rutile-type IrO₂, -1.5% biaxial strain in the (100) plane / optB88-vdW / density of states within about 0.2 eV of the Fermi level 0.503 states/eV per atom / energy relative to the unstrained cell 4.923 meV/atom / mean in-plane stress, positive in tension -4.896 GPa
perovskite KZnF₃ (space group #221), at 6 GPa / PW91 / volume 13 Å³/atom; vs measured: KZnF3 (Pm-3m) at ambient pressure: volume 13.29 Å³/atom (diffraction)